β-Mn2V2O7 (C2/m): theory against experiment

Density. Calculations give 3.94 g/cm³ with r²SCAN, 3.84 g/cm³ with r²SCAN+U, 3.8 g/cm³ with HSE, 3.867 g/cm³ with GGA-PBE, 3.64 g/cm³ with PBE+U and 3.9 g/cm³ with r²SCAN+U+rVV10. In the lab it is 3.79 g/cm³ (thortveitite type, pycnometry) and 3.8 g/cm³ (thortveitite type, X-ray).

Band gap. Calculations give 0.53 eV with r²SCAN, 2.62 eV with HSE, 0.60 eV with vdW-DF, 0.15 eV with PW91, 0.18 eV with GGA-PBE, 2.15 eV with PBEsol+DMFT, 1.29 eV with r²SCAN+U, 1.49 eV with PBE+U, 1.93 eV with GW (G₀W₀@r²SCAN), 4.59 eV with MN15, 0.00 eV with GGA-PBEsol, 1.96 eV with PBE0, 0.33 eV with SCAN and 0.43 eV with r²SCAN+rVV10. In the lab it is 1.75 eV (beta, monoclinic thortveitite-like, powder, UV-vis diffuse reflectance).

Volume. Calculations give 12.63 Å³/atom with GGA-PBE, 12.71 Å³/atom with r²SCAN+U, 13.16 Å³/atom with vdW-DF, 12.6 Å³/atom with PBEsol+U, 12.54 Å³/atom with r²SCAN+U+rVV10, 11.53 Å³/atom with DFT-LDA, 12.68 Å³/atom with MN15, 13.34 Å³/atom with PBE+U, 12.02 Å³/atom with GGA-PBEsol, 13.55 Å³/atom with GAM, 12.25 Å³/atom with r²SCAN+rVV10, 13.51 Å³/atom with MACE-MPA-0 (machine-learned potential), 12.39 Å³/atom with r²SCAN and 12.86 Å³/atom with HSE. Experiment gives 12.85 Å³/atom (diffraction).